With DFT-r2SCAN, we obtain for tetragonal InFe6Ge in P4/mmm a D_calc of 8.325 g cm⁻³, an average nearest-neighbor distance of 2.589 Å, a lattice parameter a of 3.767 Å, a lattice constant c of 7.347 Å and an average distance from the In site to its 12 nearest neighbors of 2.687 Å.
With HSE12, we obtain for tetragonal ZnPt5Fe2 in I4/mmm (spins alternating (001) planes) a calculated VBM–CBM gap of 0.0 eV.
With DFT-r2SCAN, we obtain for rhombohedral MoV3Nb2 in R-3m a D_calc of 7.713 g cm⁻³, an average nearest-neighbor distance of 2.681 Å, a lattice parameter a of 5.123 Å, a lattice constant c of 12.35 Å and an average distance from the V site to its 6 nearest neighbors of 2.553 Å.
With SevenNet-l3i5 (machine-learned potential), we obtain for trigonal Ni2Mo3Nb4 in P-3m1 (-2.25% uniaxial strain along [1-100], other dimensions held) a ΔE vs. the undeformed cell of 6.242 meV/atom and a uniaxial tensile stress (negative in compression) of -5.741 GPa.
Calculations on HfPo in P63/mmc with N12 yield an average Fermi velocity of 2.261 10⁵ m/s.
Calculations on orthorhombic red lead in Pbam (-1% biaxial strain in the (001) plane) with DFT-HSE06 yield a conduction-band effective mass of 0.47 m0.
Calculations on monoclinic In5Pt2Nb4 in P2/m with DFT-PBEsol yield a mean density of states in a window of roughly ±0.4 eV centred on EF of 0.549 states/eV per atom.
Calculations on MnIr3 in I4/mmm (spins 120° spiral) with DFT (LDA) yield a net spin moment of 0.0 Bohr magnetons per atom.
With DFT (LDA), we obtain for tetragonal AgYBa2O4 in P4/mmm (at 10 GPa) a cell volume per atom of 17 Å³ per atom.
With SG4, we obtain for trigonal Zr2Ta3CN4 in P3m1 a mean density of states in a window of roughly ±0.2 eV centred on EF of 0.515 states/eV per atom.
With SevenNet-l3i5 (machine-learned potential), we obtain for monoclinic Ca4SbBr5 in C2/m a cell volume per atom of 35 Å³ per atom.
Calculations on Cu2In2SnSb in R3m (on the lattice of Au2In2SnSb) with DFT-r2SCAN yield a K0 of 34 GPa.
Calculations on RuSi in P21/c with DFT-r2SCAN yield a D_calc of 8.271 g cm⁻³, an average nearest-neighbor distance of 2.418 Å, a lattice parameter a of 4.584 Å, a b of 4.633 Å, a lattice constant c of 5.418 Å and an angle β between the conventional lattice vectors a and c of 115.6 degrees. Experiment gives RuSi (cubic) a density of 8.246 g/cm³.
Calculations on D019 GaMn3 with DFT-r2SCAN yield a calculated VBM–CBM gap of 0.0 eV. Experimentally, GaMn3 (tetragonal DO22, I4/mmm) has a band gap of 0 eV (a metal, no gap).
With HSE12s, we obtain for orthorhombic ordered Ge0.5Si3.5C in Imm2 a calculated VBM–CBM gap of 0.0 eV.
Calculations on Pb3Mg3S2Se4 in P-3m1 with SevenNet-l3i5 (machine-learned potential) yield a G_Hill of 27.00 GPa, a VRH Young's modulus of 69.82 GPa, a C11 of 85.31 GPa, a C12 of 38.81 GPa, a C13 of 41.15 GPa and a C33 of 93.53 GPa.
Calculations on tetragonal V2Se in P4/nmm (+2.4% uniaxial strain along [001], other dimensions held) with DFT (LDA) yield a mean density of states in a window of roughly ±0.2 eV centred on EF of 0.866 states/eV per atom.
With MACE-MPA-0+D3(BJ) (machine-learned potential), we obtain for ZrS2 in P63mc (-0.5% biaxial strain in the (0001) plane) a ΔE vs. the undeformed cell of 0.609 meV/atom and a half-trace of the in-plane stress tensor (compression negative) of -0.886 GPa.
With DFT (LDA), we obtain for cubic HgKCl3 in Pm-3m a cell volume per atom of 27 Å³ per atom.
With DFT-HSE06, we obtain for rhombohedral TlLaSeTe in R3m a calculated smallest direct gap of 2.651 eV, a G_Hill of 17.51 GPa, a VRH Young's modulus of 44.01 GPa, a C11 of 58.57 GPa, a C12 of 18.00 GPa and a C13 of 19.41 GPa.
With AM05, we obtain for monoclinic Ge3Sn4 in C2/m (remark: doubtful: it includes the strain energy of another functional's geometry) a ΔHf of 0.2 eV atom⁻¹.
Calculations on Cr2OSeBr2 in Pmmn (at 1 GPa) with mBEEF yield a net spin moment of 1.0 Bohr magnetons per atom.
With DFT-PBEsol, we obtain for monoclinic Pb6S2SeTe3 in C2/m a ΔHf of -0.4 eV atom⁻¹.
Calculations on trigonal TaHf2S5Te in P3m1 with DFT (LDA) (remark: doubtful: it includes the strain energy of another functional's geometry) yield a ΔHf of -1.3 eV atom⁻¹.
With DSH, we obtain for rhombohedral Sn2FeLiO6 in R3 (spins parallel) a largest on-site spin moment of 4.391 μ_B.
Calculations on WSTe in F-43m with DFT-PBEsol yield a K0 of 68 GPa.
With GLLB-SC, we obtain for C2H6N10O2 in P-1 (at 4 GPa) a calculated smallest direct gap of 4.645 eV.
With DFT-r2SCAN, we obtain for orthorhombic CoHfSi in Pnma a longest Hf bond length in the first coordination shell of 3.335 Å.
With DFT-r2SCAN, we obtain for cubic Cu3SbS4 in P-43m a cell volume per atom of 19 Å³ per atom. Experiment gives Cu3SbS4 (I-42m) a volume of 19.49 Å³/atom (diffraction).
Calculations on orthorhombic C5H10CdN4O4S2 in P212121 with r²SCAN+D3(BJ) (remark: doubtful) yield a conduction-band effective mass of 4.07 m0.
Calculations on hexagonal CoPd3 in P63/mmc with WC yield a net spin moment of 0.8 Bohr magnetons per atom. As measured, CoPd3 (phase not stated) has a saturation moment per atom of 0.84 μB.
Calculations on monoclinic Co2Fe3Cr2 in Cm with DFT-PBEsol yield a mean density of states in a window of roughly ±0.2 eV centred on EF of 1.134 states/eV per atom, an electron spin polarization in an energy window around EF of -7.05 % and a largest on-site spin moment of 1.996 μ_B.